Simulation summary

[PBEsol] GeSi4 (R3m), (0001) biaxial strain, ε = +0.75%: hole conductivity effective mass (directional harmonic mean) = 0.206 m_0, E(ε) − E(0) = 1.402 meV atom⁻¹, average in-plane stress (σ_xx + σ_yy)/2 (tensile > 0) = 1.510 GPa
[rev-vdW-DF2] Heusler Rh2CuSn (Fm-3m): mean atomic volume = 15.2 Å³ per atom [lab value: volume 14.51 Å³/atom (diffraction)]
[PET-OMAD-S+D3(BJ) (machine-learned potential)] Sc4Se3Te3 (P2/m): mean atomic volume = 24.3 Å³ per atom
[PBEsol] NaYbSe2 (R-3m) (remark: without LO-TO splitting): highest phonon wavenumber at q = 0 (without LO–TO splitting) = 187 cm-1 [lab value: highest zone-centre phonon 172.8 cm⁻¹ (single crystal, 3.3 K, Raman)]